Compound, Symmetry, Functional, Remark, Result, lab value
Sn3NBr3, P-6, HSE06, -, calculated least direct gap 3.17 eV, -
ZnAlSbSe, Pmn2₁, HSE06, -, calculated least direct gap 1.41 eV; density 4.63 g/cm³; energy above competing phases 28 meV/atom, -
ScAlN2, R-3m, HSE06, -, calculated least direct gap 3.88 eV, -
SeBr2Cl2, P2/c, HSE06, -, calculated least direct gap 2.98 eV, -
Tl₂PbSiTe₄, I4̄2m, HSE06, -, calculated least direct gap 1.18 eV, -
PbGeF₆, R3̄m, HSE06, -, calculated least direct gap 7.52 eV, -
Hf₂SeS₅, Pm, HSE06+D3, -, calculated least direct gap 1.60 eV; calculated band gap with spin-orbit coupling 1.38 eV; density 6.20 g/cm³; energy above competing phases 3 meV/atom, -
CsIO₃, I4̄3m, HSE06, -, calculated least direct gap 4.21 eV; calculated band gap with spin-orbit coupling 3.93 eV, CsIO3 (R3m): band gap 4.2 eV (powder)
LuAgSe₂, P3̄m1, HSE06, -, calculated least direct gap 2.54 eV, -
LaSbO₄, C2/c, HSE06, -, calculated least direct gap 4.44 eV, -
NdOBr, P4/nmm, HSE06, 4f levels left out, calculated least direct gap 5.68 eV, -
ZrSn₂O₆, P3̄1m, r2SCAN+rVV10, -, calculated least direct gap 3.96 eV, -
Li3Ge4Br11, P-1, HSE06, -, calculated least direct gap 3.00 eV, -
Mg2VN3, Cmc21, HSE06, -, calculated least direct gap 3.43 eV, -
MgAlBO₄, Pnma, HSE06, -, calculated least direct gap 8.44 eV, -
elpasolite Cs₂KAlF₆, Fm3̄m, HSE06, -, calculated least direct gap 9.41 eV, -
Rb₆HgS₄, P6₃mc, HSE06, -, calculated least direct gap 2.55 eV; calculated band gap with spin-orbit coupling 2.52 eV, -
LiV₂WO₆, R3, r2SCAN, -, calculated least direct gap 0.44 eV, -
Sr₃SnTe₄, Fmm2, HSE06, -, calculated least direct gap 1.68 eV, -
PbGeO₃, P4mm, HSE06, -, calculated least direct gap 3.46 eV; density 8.41 g/cm³, PbGeO3 (phase not stated): density 6.54 g/cm³ (single crystal)
Cs₃InF₆, P2₁/c, HSE06, -, calculated least direct gap 7.77 eV, -
Pb₂GeS₃, P2₁/m, r2SCAN+rVV10, -, calculated least direct gap 1.20 eV, -
HgAs2O6, P-31m, HSE06+D3, -, calculated least direct gap 3.74 eV; density 7.37 g/cm³; energy above competing phases -85 meV/atom, -
Ge2ICl3, Cm, HSE06, -, calculated least direct gap 1.68 eV, -
PbSb2O6-type CaSb₂O₆, P3̄1m, HSE06, -, calculated least direct gap 5.25 eV; density 5.23 g/cm³; energy above competing phases -98 meV/atom, -
BaTeCl₆, R3̄, HSE06, -, calculated least direct gap 3.66 eV, -
ThW₂O₈, P3̄m1, HSE06, -, calculated least direct gap 5.96 eV, -
Rb2LiYF6, Fm-3m, HSE06, -, calculated least direct gap 9.35 eV, -
Ti₂O₃(CNO)₂, C2/m, HSE06, -, calculated least direct gap 3.42 eV, -
CsBeBr₃, R3m, HSE06, -, calculated least direct gap 5.90 eV, -
RbCaSb, P4/nmm, HSE06, -, calculated least direct gap 2.39 eV, -
In₂Sn₁₇, P1, HSE06, -, calculated least direct gap 1.07 eV, -